Computed values

tantalum vanadium oxide (Ta3VO10) [Pmm2, orthorhombic], at the lattice parameters of Ta3NbO10 | PBE | calculated smallest direct gap 1.379 eV
β-Ga2O3 [C2/m], +3% uniaxial strain along [100] | HSE06@PBE | calculated smallest direct gap 3.892 eV; vs experimental value: unstrained Ga2O3 (β, C2/m): smallest direct gap = 4.9 eV (ARPES)
tungsten oxide (WO3) [P4/nmm, tetragonal] | PBE | calculated smallest direct gap 0.621 eV; vs experimental value: WO3 (P21/c): smallest direct gap = 3.5 eV (direct optical gap, photoelectrochemical)
cubic perovskite CaTiO3 | HSE06 | calculated smallest direct gap 3.916 eV; vs experimental value: CaTiO3 (orthorhombic perovskite, Pnma): smallest direct gap = 3.5 eV (Gamma-Gamma, approximate)
gamma-CuI [F-43m, cubic] | PBE | calculated smallest direct gap 1.122 eV; vs experimental value: band gap = 2.95 eV
6H-SiC [P63mc], +1% biaxial strain in the (0001) plane | PBEsol | calculated smallest direct gap 3.022 eV; vs experimental value: unstrained SiC (cubic, F-43m): smallest direct gap = 6.0 eV (300 K)
As2Se3 [C2/m, monoclinic] | r²SCAN | calculated smallest direct gap 0.818 eV; vs experimental value: As2Se3 (phase not stated): smallest direct gap = 2.0 eV (single crystal, 300 K, optical absorption)
sodium carbide (NaC) [I4_1/acd, tetragonal], under biaxial strain of +2.25% in the (001) plane | PBE | calculated smallest direct gap 3.609 eV
Zr2N2O [I4/mmm, tetragonal], at 3 gigapascals | HSE06@PBE | calculated smallest direct gap 3.334 eV
Ge5SiN8 [I-4], +4.5% shear strain between [100] and [001] | HSE06@PBE | calculated smallest direct gap 3.267 eV
Hf3TiS3Se5 [P3m1, trigonal], at the lattice parameters of Hf3ZrS3Se5 | vdW-DF-C09 (remark: doubtful: the gap is so narrow that the bands may be crossed or inverted) | calculated smallest direct gap 0.261 eV
tungsten molybdenum silicide (W2MoSi6) [C222, orthorhombic], at 16 gigapascals | HSE06 | calculated smallest direct gap 1.134 eV
LiZnF3 [Pm-3m] | HSE06@PBE | calculated smallest direct gap 3.273 eV
tin silicide (SnSi3) [P-4m2, tetragonal] | PBE0 | calculated smallest direct gap 1.758 eV
sodium lithium niobium oxide (NaLiNb2O6) [R3, rhombohedral] | HSE06@PBE | calculated smallest direct gap 5.985 eV
CaZnO2 [P-6m2] | r²SCAN | calculated smallest direct gap 1.696 eV
NaLiSe2 [P63/mmc] | optB86b-vdW | calculated smallest direct gap 0.544 eV
cubic Cs2SnBr6, at the lattice parameters of Cs2SnCl6 | r²SCAN | calculated smallest direct gap 1.505 eV
PbGeMoO6 [P312, trigonal] | HSE03 | calculated smallest direct gap 1.530 eV
BiPb2TaO6 [Fm-3m] | LAK | calculated smallest direct gap 1.369 eV
barium hafnium titanium oxide (Ba3HfTi2O9) [P4/mmm, tetragonal], at 3 gigapascals | LDA | calculated smallest direct gap 1.908 eV
α-GaPO4 [P3_121, trigonal] | PBE0@PBE | calculated smallest direct gap 7.699 eV; vs experimental value: band gap = 7.1 eV
barium zirconium titanium oxide (Ba3ZrTi2O9) [Cmm2, orthorhombic], biaxially strained by +1.6% in the (100) plane, cell otherwise fixed | PBEsol | calculated smallest direct gap 2.312 eV
thallium lanthanum molybdenum oxide (TlLaMoO5) [P4/nmm, tetragonal], at 3 gigapascals | PBEsol | calculated smallest direct gap 3.120 eV
magnesium zinc oxide (MgZnO2) [P4/mmm, tetragonal], uniaxially strained by -0.8% along [110] | PBE | calculated smallest direct gap 2.609 eV; vs experimental value: MgZnO2 (alloy, P63mc): band gap = 4.5 eV (film)
Bi4GeTe7 [P-3m1, trigonal] | rev-vdW-DF2 | calculated smallest direct gap 0.393 eV; vs experimental value: band gap = 0.22 eV (0 K)
indium aluminum gallium oxide (In2AlGaO6) [R3, rhombohedral] | GLLB-SC | calculated smallest direct gap 4.308 eV
arsenopyrite (FeAsS), under biaxial strain of -2.25% in the (001) plane | HSE06 (remark: doubtful: the k-points may have missed a band edge, or a crossing of bands) | calculated smallest direct gap 1.833 eV; vs experimental value: unstrained FeAsS (P21/c): band gap = 0.78 eV
BaSrTiZrO6 [F-43m, cubic], biaxially strained by -2.4% in the (001) plane, cell otherwise fixed | optB88-vdW | calculated smallest direct gap 2.490 eV
β-GaS, relaxed from P63/mmc | HSE06@PBE | calculated smallest direct gap 2.542 eV; vs experimental value: smallest direct gap = 2.79 eV (powder, diffuse reflectance)
4H-ZnS, biaxially strained by -4.5% in the (0001) plane, cell otherwise fixed | HSE06@PBE | calculated smallest direct gap 3.478 eV; vs experimental value: unstrained ZnS (4H, P63mc): band gap = 3.85 eV
AlB2P2Sb [P3m1, trigonal] | GW (G0W0@LDA) | calculated smallest direct gap 1.089 eV